C12H8F12I2N2 (P-1) | r²SCAN+rVV10 | bulk elastic modulus 12 GPa
Co1 Cu1 Sc1 (Imma, #74) | DFT (r2SCAN) | shear modulus 51.6 GPa | Young's modulus E 136 GPa | ν 0.32 | density ρ 6.53 g/cm³ | B 125 GPa | universal elastic anisotropy index 0.75
Bi1 S2 V1 (P-1, #2) | DFT (r2SCAN) (remark: metallic, and in good metals electrons carry most of the heat) | bulk/shear modulus ratio 3.17 | longitudinal wave velocity 3.84 km/s | speed of sound (transverse waves) 1.81 km/s | Debye sound velocity v_D 2.04 km/s | Debye temperature 217 K | amorphous limit of the lattice thermal conductivity 0.53 W/(m K)
Hf4 N5 (I4/m, #87) | DFT (r2SCAN) | real permittivity ε′ at 633 nm 4.2 | imaginary dielectric function ε_2(633 nm) 1.6
Mn13Al4Sb2Si2O28 (C2/m) | r²SCAN+U | electron band mass 0.40 mₑ
Mg1 Ru4 Zr5 (P4/mmm, #123) | DFT (r2SCAN) | closest Zr–Ru contact distance 2.81 Å | closest Mg–Zr contact distance 3.05 Å
Ba3Lu2O6 (I4/mmm) | DFT (r2SCAN) | avg. Bader charge (Ba) 1.53 e | avg. Bader charge (Lu) 2.06 e | avg. Bader charge (O) -1.45 e
C10H8N2O3S (P-1, #2) | r²SCAN+rVV10 | principal component of the electric field gradient at the sulfur site -1.33 ×10²¹ V/m² | η_Q(S) 0.84 | modulus of the sulfur nuclear quadrupole coupling e²Qq/h 2.23 MHz | highest zero-field quadrupole resonance frequency of the S nuclei 1.24 MHz
Ca1 Fe1 Si1 (P4/nmm, #129) | DFT (r2SCAN) (remark: metallic, and in good metals electrons carry most of the heat) | bulk/shear modulus ratio 1.45 | longitudinal wave velocity 5.83 km/s | speed of sound (transverse waves) 3.50 km/s | Debye sound velocity v_D 3.87 km/s | Debye temperature 430 K | amorphous limit of the lattice thermal conductivity 0.99 W/(m K)
Sc11Ni4Al9 (Cmmm) | DFT (r2SCAN) | avg. Bader charge (Sc) 1.39 e | avg. Bader charge (Ni) -1.79 e | avg. Bader charge (Al) -0.91 e
Cu11 Y1 Zn1 (C2/m, #12) | DFT (r2SCAN) | shortest Cu–Cu distance 2.39 Å | closest Cu–Zn contact distance 2.39 Å | closest Y–Cu contact distance 3.00 Å
Mg3Rh2Au (Cmmm) | DFT (r2SCAN) | elastic stiffness C44 78.3 GPa | elastic stiffness C55 77.4 GPa | elastic stiffness C66 54.6 GPa
ZrPt2In7 (I4/mmm) | DFT (r2SCAN) | DOS at the Fermi level 0.29 per eV per atom
Cs2PbCl3F (Immm) | r²SCAN shifted to the HSE06 gap+SOC | long-wavelength refractive index 1.77 | high-frequency dielectric constant 3.14 | index of refraction at 589 nm 1.84 | long-wavelength birefringence 0.159 | birefringence Δn at 589 nm 0.221 | Abbe value 11
Ag1 Fe3 H6 O14 S2 (R-3m, #166) | r²SCAN+U | atomic volume 10 Å³ per atom; vs experimental value: volume 9.84 Å³/atom (183 K, diffraction)
SrPd2SnBi (P4/nmm) | DFT (r2SCAN) | formation energy per atom -0.7 eV per atom